* S (I4/mmm), at 3 GPa: optPBE-vdW volume per atom 21 Å3/atom [lab value: S (Fddd) at ambient pressure: volume = 25.76 Å³/atom (298 K, diffraction)]
* AlB2-type CrB2 (P6/mmm): BEEF-vdW (remark: doubtful) volume per atom 8 Å3/atom [lab value: volume = 7.82 Å³/atom (diffraction)]
* Ni2Ru3 (Immm): DFT (PBEsol) volume per atom 12 Å3/atom
* SrZnBiF (P4/nmm), +1% biaxial strain in the (001) plane: SevenNet-l3i5 (machine-learned potential) volume per atom 25 Å3/atom
* CO<sub>2</sub> phase III, 6 GPa: SevenNet-l3i5+D3(BJ) (machine-learned potential) volume per atom 9 Å3/atom [lab value: CO2 (Pa-3) at ambient pressure: volume = 14.82 Å³/atom (150 K, diffraction)]
* InSb (P4<sub>2</sub>/mnm): DFT (PBEsol) volume per atom 37 Å3/atom [lab value: InSb (F-43m): volume = 33.98 Å³/atom (diffraction)]
* CoAu2In (Pmmm): DFT (PBEsol) volume per atom 16 Å3/atom
* MnTe<sub>2</sub> (R-3m), (0001)-plane biaxial strain: -2.4%: r²SCAN+rVV10 volume per atom 26 Å3/atom [lab value: unstrained MnTe2 (Pa-3): volume = 27.89 Å³/atom (diffraction)]
* RhTi<sub>2</sub> (I4/mmm), under uniaxial strain of -1.5% in the [001] direction: SevenNet-l3i5 (machine-learned potential) volume per atom 15 Å3/atom
* CuRhLu<sub>2</sub>Ge<sub>4</sub> (Amm2), under uniaxial strain of -3% in the [010] direction: DFT (r2SCAN) volume per atom 18 Å3/atom
* VO (R-3m), R-3m symmetry prior to optimization: DFT (PBEsol) volume per atom 9 Å3/atom [lab value: VO (Fm-3m): volume = 8.74 Å³/atom (diffraction)]
* FeCu2Al4 (R3m), R3m order with 50% unlike pairs: PET-OMat-S (machine-learned potential) volume per atom 14 Å3/atom
* BaSrCa4P2Sb2 (I4mm): MS2 volume per atom 36 Å3/atom
* SnPbTe<sub>2</sub> (P4/mmm): DFT (PBEsol) volume per atom 32 Å3/atom
* Cu<sub>2</sub>La<sub>2</sub>S<sub>5</sub> (P4<sub>2</sub>/m): BEEF-vdW volume per atom 23 Å3/atom
* SbTeSe<sub>3</sub> (P2<sub>1</sub>/m): PET-OMat-S (machine-learned potential) (remark: doubtful: it relaxed to a cell whose proportions differ from the given one's by over 8%) volume per atom 32 Å3/atom
* α-B (R-3m), under uniaxial strain of +1.6% in the [11-20] direction: DFT (PBEsol) volume per atom 7 Å3/atom [lab value: unstrained B (R-3m): volume = 7.32 Å³/atom (diffraction)]
* Ag<sub>2</sub>Te (Cmcm): OFR2 volume per atom 26 Å3/atom [lab value: Ag2Te (P21/c): volume = 22.58 Å³/atom (295 K, diffraction)]
* Bi<sub>10</sub>NbZrLa<sub>6</sub> (P-31m): PET-OMAD-S (machine-learned potential) volume per atom 29 Å3/atom
* C<sub>6</sub>H<sub>4</sub>N<sub>2</sub>O<sub>4</sub> (P2<sub>1</sub>/c): r²SCAN+D4 volume per atom 10 Å3/atom [lab value: volume = 10.37 Å³/atom (90 K, diffraction)]
* InScY<sub>6</sub>N<sub>8</sub> (P2/m): DFT (PBEsol) volume per atom 14 Å3/atom
* Al<sub>2</sub>Co (I4/mmm): SCAN (remark: doubtful: a missing or small moment may come from starting with too little spin, or none) volume per atom 12 Å3/atom
* Sn<sub>2</sub>TaS<sub>2</sub>Se<sub>4</sub> (C2/m): rev-vdW-DF2 volume per atom 24 Å3/atom
* anatase TiO2 (I41/amd), -2% biaxial strain in the (001) plane: GFN1-xTB (tight binding) volume per atom 10 Å3/atom [lab value: unstrained TiO2 (I41/amd): volume = 11.37 Å³/atom (298 K, diffraction)]